{"formula": "In3P2As", "sg": "P3m1, No. 156", "xc": "GGA-PBE", "lattice constant a [Å]": 4.267, "lattice parameter c [Å]": 10.46, "density ρ [g/cm^3]": 4.846, "average nearest-neighbor distance [Å]": 2.596}
{"formula": "HfTi2NbSi8", "sg": "Pm, No. 6", "xc": "r²SCAN", "N(E) within ~0.4 eV of E_F [states/eV per atom]": 0.340}
{"formula": "In3NP2", "sg": "Pm, No. 6", "case": "-2.4% biaxial strain in the (001) plane", "xc": "GGA-PBEsol", "V/N [Å^3/atom]": 20.9}
{"formula": "famatinite (Cu3SbS4)", "case": "+0.75% biaxial strain in the (001) plane", "xc": "LDA", "strain energy [meV atom⁻¹]": 0.608, "average in-plane normal stress (+ tensile, − compressive) [GPa]": 0.648}
{"formula": "hexagonal CdTe", "case": "at 0.5 GPa", "measured": "CdTe (F-43m) at ambient pressure: volume 34.01 Å³/atom (diffraction)", "xc": "PET-OMat-S+D3(BJ) (machine-learned potential)", "V/N [Å^3/atom]": 34.3}
{"formula": "HfTiSi2", "sg": "P21/m, No. 11", "xc": "GGA-PBE", "V/N [Å^3/atom]": 16.1}
{"formula": "CoNiGe4", "sg": "R-3m, No. 166", "case": "+1% uniaxial strain along [0001], other dimensions held", "xc": "GGA-PBEsol", "N(E) within ~0.2 eV of E_F [states/eV per atom]": 0.348, "strain energy [meV atom⁻¹]": 0.785, "σ (uniaxial, tension positive) [GPa]": 1.857}
{"formula": "MgGe2O3", "sg": "P4mm", "case": "on the lattice of MgSn2O3", "xc": "rev-vdW-DF2", "average nearest-neighbor distance [Å]": 2.063, "mean distance d_avg of the 4 nearest atoms from the Ge site [Å]": 2.149}
{"formula": "WZ InP", "measured": "InP (F-43m): shear modulus 34.3 GPa (isotropic average of measured elastic constants), Young's modulus 89 GPa", "xc": "GFN1-xTB (tight binding)", "shear modulus (VRH average) [GPa]": 25.51, "modulus of elasticity (Hill average) [GPa]": 68.01, "single-crystal elastic constant C11 [GPa]": 103.5, "single-crystal elastic constant C12 [GPa]": 52.01, "single-crystal elastic constant C13 [GPa]": 43.25, "single-crystal elastic constant C33 [GPa]": 126.8}
{"formula": "Ge5C7", "sg": "Cm, No. 8", "xc": "GGA-PBEsol", "N(E) within ~0.4 eV of E_F [states/eV per atom]": 0.191}
{"formula": "GaNO4", "sg": "P3121, No. 152", "xc": "WC", "remark": "doubtful: it includes the strain energy of another functional's geometry", "formation energy [eV/atom]": -0.61}
{"formula": "ScBN2", "sg": "Pmmn, No. 59", "xc": "rev-vdW-DF2", "N(E) within ~0.2 eV of E_F [states/eV per atom]": 0.163}